Calculated properties

- SnZn2SeTe2 (space group P3m1): rev-vdW-DF2 density of states within about 0.2 eV of the Fermi energy 0.161 states/eV per atom
- CuLiNiTi (space group P4mm): MACE-MPA-0 (machine-learned potential) (remark: doubtful: it relaxed to a cell whose proportions differ from the given one's by over 8%) volume 14 Å³/atom
- AlB2-type YB2 (space group P6/mmm): PBE+rVV10L volume 12 Å³/atom [experimental value: volume = 12.12 Å³/atom (diffraction)]
- SiSn (space group P6₃/mmc): DFT-PBE crystal density 5.291 g cm⁻³, mean nearest-neighbour distance 2.850 Å, cell length a 3.907 Å, c-axis length 6.969 Å, minimum nearest-neighbour distance for Sn 2.850 Å